{"formula": "ScGaSi2O7", "sg": "C2, no. 5", "xc": "GGA-PBE", "calculated minimum vertical band gap [eV]": 4.170}
{"formula": "cubic perovskite BaZrO3", "xc": "PBEsol+SOC", "remark": "doubtful", "hole effective mass (harmonic mean over directions) [m_0]": 1.230}
{"formula": "BaCa2Fe6O12", "sg": "P-6", "xc": "PBE+U", "E_form [eV/atom]": -2.15}
{"formula": "W2S3Se", "case": "freestanding sheet, uniaxial Δa/a0 = +4% at fixed transverse dimensions, with a the shortest lattice vector", "xc": "r²SCAN", "remark": "doubtful", "electron affinity χ [eV]": 4.02}
{"formula": "SnSi3O8", "sg": "Cmmm, no. 65", "case": "+1.2% uniaxial strain parallel to [100]", "xc": "HSE06@PBE", "calculated bandgap [eV]": 5.32}
{"formula": "HfZr2TiO8", "sg": "C222, no. 21", "case": "-3% uniaxial strain parallel to [100]", "xc": "r²SCAN", "E_strained − E_unstrained [meV atom⁻¹]": 5.137, "uniaxial stress (+ tensile, − compressive) [GPa]": -3.886}
{"formula": "W2Se3Te", "case": "freestanding sheet", "xc": "r²SCAN", "remark": "doubtful", "IP [eV]": 5.39}
{"formula": "K4NaAgCl6", "sg": "Cmmm, no. 65", "xc": "revPBE+D3(BJ)", "remark": "doubtful", "hole effective mass (harmonic mean over directions) [m_0]": 1.941}
{"formula": "Pb2HfNbO6", "sg": "P4/mmm, no. 123", "xc": "MACE-MPA-0 (machine-learned potential)", "lowest q = 0 optical phonon frequency ν_opt (minus sign if imaginary) [cm⁻¹]": -84.51}
{"formula": "VCoNiSi3", "sg": "R3m, no. 160", "xc": "GGA-PBEsol", "DOS within ~0.4 eV of EF [states/eV per atom]": 0.546}
{"formula": "ZrTaW2Si8", "sg": "C222, no. 21", "xc": "GGA-PBEsol", "DOS within ~0.4 eV of EF [states/eV per atom]": 0.340}
{"formula": "ZrHf2SiO8", "sg": "Pm", "xc": "HSE06@PBE", "calculated minimum vertical band gap [eV]": 4.678}
{"formula": "GeSi2", "sg": "P3m1, no. 156", "case": "+1% uniaxial strain parallel to [0001]", "xc": "GGA-PBEsol", "electron effective mass [m_0]": 0.27}
{"formula": "SiO2", "sg": "P6322", "xc": "GGA-PBE", "a-axis lattice constant [Å]": 5.113, "lattice parameter c [Å]": 8.629, "crystal density [g/cm^3]": 2.043, "mean distance to the closest neighbouring atom [Å]": 1.620, "distance from oxygen to the closest atom in its first coordination shell [Å]": 1.615, "longest O bond length in the first coordination shell [Å]": 1.624, "experiment": "a = 5.01 Å (β-tridymite (intermediate)); SiO2 (hexagonal): density = 2650 kg/m³ (298 K)"}
{"formula": "ScPb2SbO6", "sg": "P4/mmm, no. 123", "case": "P4/mmm configuration, 33% heteroatomic pairs", "xc": "GGA-PBE", "calculated bandgap [eV]": 1.26}
{"formula": "α-Fe2O3", "sg": "R-3c", "xc": "GGA-PBE", "atomic volume [A^3/atom]": 10.2, "experiment": "volume = 10.06 Å³/atom (diffraction)"}